{"formula": "ordered InBr0.5Cl0.5", "sg": "Amm2", "xc": "hybrid DFT (HSE06)", "theoretical energy band gap [eV]": 1.29}
{"formula": "Hg2Te2O7", "sg": "Imm2", "xc": "r2SCANh", "theoretical energy band gap [eV]": 1.33}
{"formula": "otavite (cadmium carbonate)", "sg": "R-3c", "xc": "DD-r2SCANH with spin-orbit coupling", "theoretical energy band gap [eV]": 6.57}
{"formula": "alpha-pentalithium gallate", "xc": "DD-r2SCANH with spin-orbit coupling", "theoretical energy band gap [eV]": 7.69}
{"formula": "CsReN2S", "sg": "Pbcm", "xc": "DFT (r2SCAN)", "theoretical energy band gap [eV]": 2.24}
{"formula": "AgSrTeF", "sg": "P4/nmm", "xc": "hybrid DFT (HSE06)", "theoretical energy band gap [eV]": 2.30}
{"formula": "BiCdO2I", "sg": "Amm2", "xc": "G0W0 with spin-orbit coupling", "theoretical energy band gap [eV]": 2.80, "lab value": "BiCdO2I (alloy, I4/mmm): band gap 2.52 eV (nanostructure, optical absorption edge)"}
{"formula": "Tl2YAgTe3", "sg": "P21/m", "case": "start: r²SCAN", "xc": "GW (G0W0 from r2SCAN)", "theoretical energy band gap [eV]": 1.42}
{"formula": "dolomite-type SrSn(BO3)2", "sg": "R-3", "xc": "DFT (r2SCAN)", "theoretical energy band gap [eV]": 4.62}
{"formula": "SrLaZn2", "sg": "Fm-3m", "xc": "DFT (r2SCAN)", "theoretical energy band gap [eV]": 0.00}
{"formula": "Cs3AlH4I2", "sg": "P4/nbm", "xc": "DFT (r2SCAN)", "theoretical energy band gap [eV]": 4.65}
{"formula": "calcium niobium oxynitride (CaNbO2N)", "sg": "Pmc21", "xc": "hybrid DFT (HSE06)", "theoretical energy band gap [eV]": 2.93, "lab value": "CaNbO2N (Pnma): optical gap 1.9 eV (powder, diffuse reflectance onset)"}
{"formula": "Bi2GeO5", "sg": "Cmc21", "xc": "r2SCAN+rVV10", "theoretical energy band gap [eV]": 2.95, "lab value": "Bi2GeO5 (orthorhombic, Cmc21): optical gap 3.35 eV (powder, nanostructure, from absorption edge near 370 nm, nanosheet microflowers, UV-vis diffuse reflectance)"}
{"formula": "LiBaN", "sg": "P42/mmc", "xc": "hybrid DFT (HSE06)", "theoretical energy band gap [eV]": 0.30}
{"formula": "CsCa2Br5", "sg": "I4/mcm", "case": "start: r²SCAN", "xc": "GW (G0W0 from r2SCAN)", "theoretical energy band gap [eV]": 7.17}
{"formula": "CaBeF4", "sg": "I41/amd", "xc": "hybrid DFT (HSE06)", "theoretical energy band gap [eV]": 10.37}